Computed values

WMo (Pmmm), -1.5% biaxial strain in the (100) plane / DFT-PBEsol / calculated band gap 0.0 eV
CsBa2PI2 (P-6m2) / optB86b-vdW / calculated smallest direct gap 1.276 eV
ScYN2 (I41/amd) / DFT (LDA) (remark: doubtful: it includes the strain energy of another functional's geometry) / energy of formation -2.2 eV per atom
B2 In1 O6 Sc1 (R-3), uniaxial [1-100] strain of +1.2% / DFT-PBEsol / energy relative to the unstrained cell 0.977 meV/atom / uniaxial stress, positive in tension 2.747 GPa
ordered NiGe0.375Si0.625 (Pm) / PET-OMat-S (machine-learned potential) / volume 13 Å³ per atom
F3 In1 (Pm-3m), -3% biaxial strain parallel to (110) / DFT-PBE / lowest optical phonon at the zone centre (negative if imaginary) 44.94 cm⁻¹
Bi1 Cl12 Cs4 Ta1 (R-3m) / DFT-HSE06 / calculated smallest direct gap 2.025 eV
Hf6 O1 (P-31c), -1% biaxial strain parallel to (0001) / DFT-PBEsol / calculated band gap 0.0 eV
Ge1 In1 O7 Sc1 Si1 (P1) / DFT-PBE / hole mass (harmonic mean over directions) 2.141 m_e
baddeleyite TiO2, 4 GPa / PET-MAD-S 1.6 (machine-learned potential) / volume 10 Å³ per atom [measured: TiO2 (P21/c) at ambient pressure: volume 8.68 Å³/atom (diffraction)]
ordered InP0.25As0.75 (Pmm2) / MACE-MPA-0 (machine-learned potential) / volume 29 Å³ per atom
S3 Zr1 (P21/m), +2% biaxial strain parallel to (001), zero out-of-plane strain / GFN1-xTB (tight binding) (remark: doubtful: it relaxed to a cell whose proportions differ from the given one's by over 8%; without LO-TO splitting) / top optical phonon 494 cm⁻¹ [measured: unstrained S3 Zr1 (P21/m): highest zone-centre phonon 529 cm⁻¹ (298 K, Ag mode, Raman)]
Si2CGe (P3m1) / DFT-PBEsol / lattice constant a 3.491 Å / lattice constant c 5.947 Å / density 3.726 g/cm³ / mean distance to the nearest neighbour 2.046 Å / shortest distance from Ge to its first shell of neighbours 2.108 Å / longest distance from Ge to its first shell of neighbours 2.108 Å
Fe1 Mn1 Ni3 Pt3 (P4mm) / DFT-PBE / density 13.63 g/cm³ / mean distance to the nearest neighbour 2.583 Å / lattice constant a 3.800 Å / lattice constant c 7.359 Å / mean distance from the Pt site to its 12 nearest neighbours 2.707 Å
ordered Sn0.625Ge0.375 (P-43m) / PET-OMat-S (machine-learned potential) / volume 32 Å³ per atom
La1 Na2 O4 Y1 (C2/m), uniaxial [100] strain of -3% / DFT-r2SCAN (remark: doubtful) / mean electron mass 1.10 electron masses
ordered PtPdGe0.5Si1.5 (Pm), uniaxial [001] strain of -3% / PET-MAD-S 1.6 (machine-learned potential) / volume 15 Å³ per atom
W2V2S7Te (P3m1) / PBE+D3(BJ) / density 6.432 g/cm³ / mean distance to the nearest neighbour 2.407 Å / lattice constant a 3.194 Å / lattice constant c 24.01 Å / mean distance from the W site to its first shell of neighbours 2.406 Å
Co1 Pd2 Si6 (P-3m1) / DFT-PBEsol / energy of formation -0.4 eV per atom
ordered In0.2Ga0.4Al0.4Sb (Cm) / DFT (LDA) / volume 30 Å³ per atom
NaSb (P21/c) / DFT-r2SCAN / shortest distance from Na to another atom 3.236 Å
Ba2 O6 Sn1 Ti1 (P4/mmm), +1% biaxial strain parallel to (100) / DFT-PBEsol / lattice constant c 4.108 Å / density 6.609 g/cm³ / mean distance to the nearest neighbour 2.169 Å / shortest distance from O to its first shell of neighbours 1.967 Å / longest distance from O to its first shell of neighbours 2.086 Å / strain normal to the (100) plane -0.591 %
α-quartz GeO2 (P3221), +2% biaxial strain in the (0001) plane / HSE06@PBE / calculated smallest direct gap 5.330 eV [measured: unstrained GeO2 (hexagonal, quartz type, P3121): band gap 6.6 eV]
ordered LiCl0.75Br0.25 (Cmmm) / vdW-DF2 / volume 19 Å³ per atom
Pd2 Si1 (Pnnm), 10 GPa / PET-MAD-S 1.6 (machine-learned potential) / volume 14 Å³ per atom [measured: Pd2 Si1 (P-62m) at ambient pressure: volume 13.94 Å³/atom (diffraction)]
As1 Cl1 N2 Zr1 (I-4m2) / PBEsol+U / calculated band gap 0.0 eV
SnGeSi2O8 (Immm), at 6 GPa / DFT-PBEsol / hole mass (harmonic mean over directions) 1.279 m_e
Al2 Ga1 Ni2 (P3m1) / DFT-PBEsol / calculated band gap 0.0 eV
Ga1 In2 P3 (Imm2), uniaxial [001] strain of -0.8% / PET-OMat-S (machine-learned potential) (remark: without LO-TO splitting) / top optical phonon 349 cm⁻¹
Ruddlesden-Popper Sr2SnO4 (I4/mmm) / CHGNet 0.3.0 (machine-learned potential) / volume 15 Å³ per atom
RbLuSe2 (R-3m) / HSE06@PBE / calculated smallest direct gap 3.426 eV
VSi2 (I4/mmm) / PET-MAD-S 1.6 (machine-learned potential) / volume 12 Å³ per atom [measured: VSi2 (P6422): volume 12.82 Å³/atom (diffraction)]